DFT results

## Ti2W2AlC3 (space group P63mc), tantalum on the titanium site (6-fold site), 25% Ta
GGA-PBEsol results
density of states within about 0.4 eV of the Fermi level: 0.336 states/eV per atom

## V3W3N4 (space group P4mm)
HSE06 results
density of states within about 0.4 eV of the Fermi level: 0.355 states/eV per atom

## TaNbGe (space group Pnma), In substituting for Ge, 1 in 8
optB88-vdW results
density of states within about 0.4 eV of the Fermi level: 0.398 states/eV per atom

## CeGa2 (space group P6/mmm), neutral missing gallium atom, 24-atom cell
GGA-PBEsol results
density of states within about 0.4 eV of the Fermi level: 3.429 states/eV per atom
spin polarisation near the Fermi level: 39.15 %
net spin moment of the cell: 3.962 μB
largest spin moment on one atom: 0.491 μB

## ScHf2Zr4Ti (space group P4/mmm), magnesium on the titanium site, 1 in 4
GGA-PBEsol results
density of states within about 0.4 eV of the Fermi level: 1.371 states/eV per atom

## Pd6Al5 (space group C2/m), cadmium on the palladium site (13-fold site), 1 in 18
HISS results
remark: doubtful: a label or description may not fit the structure that was computed
density of states within about 0.4 eV of the Fermi level: 0.288 states/eV per atom

## ZrTiNb2N4 (space group P3m1), neutral missing nitrogen atom (next to 3 Nb and 3 Zr), 32-atom cell
r²SCAN results
density of states within about 0.4 eV of the Fermi level: 0.349 states/eV per atom

## Ag2CuSn (space group P4/mmm), neutral Cu vacancy, 32-atom cell
rVV10 results
density of states within about 0.4 eV of the Fermi level: 0.312 states/eV per atom

## Rh8CoNi (space group P2/m)
r²SCAN results
density of states within about 0.4 eV of the Fermi level: 1.243 states/eV per atom
spin polarisation near the Fermi level: -6.74 %
largest spin moment on one atom: 2.175 μB

## Co8ZnCdSi6 (space group R3)
GGA-PBEsol results
density of states within about 0.4 eV of the Fermi level: 0.748 states/eV per atom
spin polarisation near the Fermi level: -24.45 %
largest spin moment on one atom: 0.432 μB
energy of mixing from Co4ZnSi3 and Co4CdSi3 in the R3 structure: 4.864 meV/atom

## SrPd4In (space group F-43m), Co substituting for Pd, 1 in 16
GGA-PBEsol results
density of states within about 0.4 eV of the Fermi level: 0.548 states/eV per atom
spin polarisation near the Fermi level: -23.68 %
net spin moment of the cell: 2.176 μB
largest spin moment on one atom: 1.712 μB

## HfCoGe (space group P4/nmm), neutral missing germanium atom, 24-atom cell
HSE06 results
density of states within about 0.4 eV of the Fermi level: 0.410 states/eV per atom

## Sr8Pd5Au (space group I-4)
r²SCAN results
density of states within about 0.4 eV of the Fermi level: 0.434 states/eV per atom

## Hf5TiN5 (space group C2/m), neutral missing nitrogen atom (site 2 of 3), 33-atom cell
BEEF-vdW results
density of states within about 0.4 eV of the Fermi level: 0.412 states/eV per atom

## Nb2MoReSe8 (space group Pmm2)
rVV10 results
density of states within about 0.4 eV of the Fermi level: 0.548 states/eV per atom

## CaMn2C2 (space group Fddd)
r²SCAN results
density of states within about 0.4 eV of the Fermi level: 0.461 states/eV per atom
spin polarisation near the Fermi level: -33.08 %
largest spin moment on one atom: 1.231 μB

## HfCu2 (space group P6/mmm)
HSE06 results
density of states within about 0.4 eV of the Fermi level: 0.395 states/eV per atom

## Nb2IrRh (space group P4/mmm)
GGA-PBEsol results
density of states within about 0.4 eV of the Fermi level: 0.823 states/eV per atom
shear modulus (Hill average): 102.3 GPa
Young's modulus (Hill average): 271.6 GPa
elastic constant C11: 328.9 GPa
elastic constant C12: 241.4 GPa
elastic constant C13: 196.3 GPa

## Hf3Ta4NbC8 (space group P2/m), B substituting for C (next to 3 Hf, 1 Nb and 2 Ta), 1 in 16
HSE06 results
density of states within about 0.4 eV of the Fermi level: 0.214 states/eV per atom

## Ba3LaSn2O9 (space group P-3m1), neutral Ba vacancy (site 1 of 2), 30-atom cell
GGA-PBEsol results
density of states within about 0.4 eV of the Fermi level: 0.766 states/eV per atom

## GdNiGa4 (space group P21/m), zirconium on the gadolinium site, 1 in 4
r²SCAN results
density of states within about 0.4 eV of the Fermi level: 0.300 states/eV per atom
spin polarisation near the Fermi level: -1.51 %
net spin moment of the cell: 21.28 μB
largest spin moment on one atom: 7.093 μB

## Hf5Si3 (space group P63/mcm), Ru substituting for Si, 1 in 12
HSE06 results
density of states within about 0.4 eV of the Fermi level: 0.430 states/eV per atom

## Y2Co3Ge (space group R-3m), neutral missing yttrium atom, 24-atom cell
HSE06 results
remark: doubtful: the cells may be in different spin or electronic states, so their differences needn't come from the stated change
density of states within about 0.4 eV of the Fermi level: 0.376 states/eV per atom

## UFe2B6 (space group Immm), neutral interstitial boron, 27-atom cell
GGA-PBEsol results
density of states within about 0.4 eV of the Fermi level: 0.753 states/eV per atom
spin polarisation near the Fermi level: 19.38 %
net spin moment of the cell: 2.849 μB
largest spin moment on one atom: 1.036 μB

## ZnCo11Al6Si12 (space group P31m)
HSE06 results
density of states within about 0.4 eV of the Fermi level: 0.161 states/eV per atom

## CaFe2Ni3 (space group P6/mmm), neutral interstitial calcium, 36-atom cell
BEEF-vdW results
density of states within about 0.4 eV of the Fermi level: 0.807 states/eV per atom
spin polarisation near the Fermi level: -61.37 %
net spin moment of the cell: 41.19 μB
largest spin moment on one atom: 2.748 μB

## Hf6MnSn2 (space group P-62m)
GGA-PBEsol results
density of states within about 0.4 eV of the Fermi level: 0.868 states/eV per atom

## NbCo2Cu (space group Fm-3m), nickel on the copper site, 1 in 8
r²SCAN results
density of states within about 0.4 eV of the Fermi level: 0.615 states/eV per atom

## MgV2O4 (space group Imma)
r2SCAN+D3(BJ) results
density of states within about 0.4 eV of the Fermi level: 0.340 states/eV per atom
spin polarisation near the Fermi level: 99.99 %
largest spin moment on one atom: 1.817 μB
experiment: MgV2O4 (tetragonally distorted spinel, I-4m2): ordered moment 0.47 μB (for V, neutron diffraction)

## Y3Pd2In3 (space group P31m)
OFR2 results
density of states within about 0.4 eV of the Fermi level: 0.584 states/eV per atom

## LaNbSi3 (space group P63/mmc)
BEEF-vdW results
density of states within about 0.4 eV of the Fermi level: 0.438 states/eV per atom

## WVO4 (space group I41md), nitrogen on the oxygen site (next to 2 V and 1 W), 4.17% N
HSE06 results
density of states within about 0.4 eV of the Fermi level: 0.254 states/eV per atom